Computed values

* orthorhombic U$_2$O$_5$ (uranium pentoxide) (Pbam): r²SCAN+rVV10 magnetic moment per atom 0.00 Bohr magnetons per atom
* Ca4SmO(BO3)3 (Cm): DFT-PBE formation energy per atom -2.98 eV atom⁻¹
* monoclinic KSiBO$_4$ (Cm): DD-r²SCANH computed band gap E$_g$ 9.34 eV
* orthorhombic Ba$_2$Tl$_2$O$_5$ (Ima2): DFT-r2SCAN atomic volume 18.2 Å3/atom [experiment: Ba2Tl2O5 (Pnma): volume = 18.17 Å³/atom (diffraction)]
* hexagonal Ni$_2$La$_2$I (P6$_3$/mmc): r²SCAN+rVV10 atomic volume 25.7 Å3/atom
* orthorhombic In$_2$NiBa (Cmcm): DFT-r2SCAN formation energy per atom -0.40 eV atom⁻¹
* cubic perovskite SrLiF$_3$: DFT-r2SCAN atomic volume 11.1 Å3/atom
* trigonal Zn$_2$SrN$_2$ (P$\bar{3}$m1): HSE06 with spin-orbit coupling computed band gap E$_g$ 1.65 eV [experiment: band gap = 1.6 eV (powder)]
* BaLaFeO4 (I4mm): r²SCAN linear response, mean field molecular-field Néel point from a linear-response calculation 772 K
* orthorhombic In$_2$BrCl (Amm2): a fit to the RPA's screening (on r²SCAN's bands) screening wavenumber 1.15 Å⁻¹
* rhombohedral Ca$_2$C$_6$S (R$\bar{3}$m): r²SCAN+rVV10 formation energy per atom -0.60 eV atom⁻¹
* monoclinic MnKCl$_4$ (P2$_1$/c): r²SCAN+U+rVV10 formation energy per atom -1.57 eV atom⁻¹